optB88-vdW run on NbSTe [P-6m2, No. 187], applied [1-100]–[0001] shear of +3.6% finished: mean density of states in a window of roughly ±0.2 eV centred on E_F = 1.106 states/eV per atom
rev-vdW-DF2 run on ordered PbS0.5Se0.5 [Amm2, No. 38] finished: electron effective mass m* = 0.16 m₀
RPBE run on TiCu [P-6m2, No. 187], external pressure of 10 GPa finished: mean density of states in a window of roughly ±0.2 eV centred on E_F = 1.091 states/eV per atom, average Fermi velocity = 2.886 10⁵ m/s
PBE run on HfSnO4 [Pmn21, No. 31] finished: computed energy band gap = 2.07 eV
MACE-MPA-0 (machine-learned potential) run on LiSnH3 [P4mm, No. 99] (remark: without LO-TO splitting) finished: highest-frequency Γ mode without LO–TO splitting = 1297 cm^-1
PBEsol run on WS3 [Cmce, No. 64] finished: volume per atom = 24.5 Å3/atom
PBE run on HfTi6C7 [R-3m], at 8 GPa finished: lattice parameter along the a axis = 3.072 Å, lattice parameter c = 52.50 Å, D_calc = 6.384 g/cm^3, ⟨d_NN⟩ = 2.164 Å, shortest Ti–neighbor distance in the first coordination shell = 2.157 Å, longest center-to-vertex distance in the Ti coordination polyhedron = 2.158 Å
r²SCAN run on WRu [P-6m2, No. 187] finished: lowest optical phonon frequency at Γ (imaginary shown as negative) = 115.6 cm^-1
LDA run on L12 ScGa3 (remark: doubtful) finished: average Fermi velocity = 6.108 10⁵ m/s
revPBE run on yuanjiangite (AuSn) finished: mean density of states in a window of roughly ±0.2 eV centred on E_F = 0.342 states/eV per atom, average Fermi velocity = 11.23 10⁵ m/s
revPBE+D3 run on corundum-type In2S3, (0001) biaxial strain, ε = +2.4% finished: volume per atom = 23.0 Å3/atom; vs observed: unstrained In2S3 (R-3c): volume 21.83 Å³/atom (diffraction)
LDA run on SnGeSi6 [P-42m], at 1.5 GPa finished: volume per atom = 21.2 Å3/atom
r2SCAN+rVV10 run on HfZrTiN3 [P3m1, No. 156], (0001) biaxial strain, ε = +0.75% finished: computed energy band gap = 0.00 eV
LDA run on ordered In0.5Ga0.5S0.25Se0.75 [P3m1, No. 156], (0001) biaxial strain, ε = -1.5% finished: volume per atom = 24.7 Å3/atom
PET-OMat-S (machine-learned potential) run on MnGe4Se2Te3 [I4mm, No. 107] finished: lowest optical phonon frequency at Γ (imaginary shown as negative) = -97.08 cm^-1
PBEsol run on ZrTi2MoN4 [R3m, No. 160], (10-10) biaxial strain, ε = +1.2% finished: mean density of states in a window of roughly ±0.2 eV centred on E_F = 0.469 states/eV per atom, strain energy = 3.971 meV per atom, mean in-plane stress (negative in compression) = 5.564 GPa
PBE run on Ga2PSb [P3m1], on the lattice of In2PSb finished: mean density of states in a window of roughly ±0.2 eV centred on E_F = 0.110 states/eV per atom
r²SCAN run on CdB4Ge [Pmmm] finished: formation energy = 0.59 eV/atom
r²SCAN run on BaAl2HfO6 [P4/mmm, No. 123], lattice parameters set to SrAl2HfO6 values finished: computed minimum direct band gap = 3.083 eV
PBE run on ordered PtNiGe0.5Si1.5 [Pm, No. 6], uniaxial strain ε = +0.5% along [010] finished: mean density of states in a window of roughly ±0.2 eV centred on E_F = 0.241 states/eV per atom
r²SCAN run on VCoNiSi3 [R3m], +1.2% uniaxial strain along [0001] finished: volume per atom = 13.0 Å3/atom
optB88-vdW run on ordered Cd0.5Hg0.5Se [P3m1, No. 156], uniaxial strain ε = -1.2% along [1-100] finished: volume per atom = 30.5 Å3/atom
MACE-MPA-0 (machine-learned potential) run on Zr4WC5 [R-3m, No. 166], uniaxial strain ε = +1.5% along [0001] finished: volume per atom = 12.6 Å3/atom
PBE+U run on Cu2CoNiF6 [R-3, No. 148] finished: formation energy = -1.81 eV/atom
GLLB-SC run on ordered Mg0.5Cd0.5S5 [C2/m, No. 12] (remark: doubtful) finished: electron effective mass m* = 0.74 m₀
PW91 run on Al2O3 [R3m], +2.4% uniaxial strain along [0001] finished: electron effective mass m* = 0.36 m₀
PBE run on WCrAl8 [C2/m, No. 12] finished: mean density of states in a window of roughly ±0.2 eV centred on E_F = 0.417 states/eV per atom, spin polarisation in the vicinity of the Fermi level = 7.53 %, highest spin magnetic moment among all atomic sites = 0.894 μ_B
PBE run on Ta3SnS6 [P63/mcm, No. 193], biaxially strained by +2% in the (11-20) plane, cell otherwise fixed finished: mean density of states in a window of roughly ±0.4 eV centred on E_F = 0.258 states/eV per atom
PBEsol run on Cu2GaScO4 [P-3m1, No. 164] finished: volume per atom = 11.8 Å3/atom
GFN1-xTB (tight binding) run on 21R-SiC [R3m], +1.6% biaxial strain in the (0001) plane finished: harmonic mean of the directional hole effective masses = 0.748 m₀; vs observed: unstrained SiC (phase not stated): hole mass 1 m_e (mean value)
MACE-MPA-0+D3(BJ) (machine-learned potential) run on ordered GaP0.5As0.25Sb0.25 [R3m, No. 160] (remark: without LO-TO splitting) finished: highest-frequency Γ mode without LO–TO splitting = 365 cm^-1
PBEsol run on CoPt [Pm-3m] finished: mean density of states in a window of roughly ±0.2 eV centred on E_F = 1.659 states/eV per atom, highest spin magnetic moment among all atomic sites = 1.989 μ_B; vs observed: CoPt (CuAuI type, P4/mmm): ordered moment 1.6 μB (for Co, atomically ordered)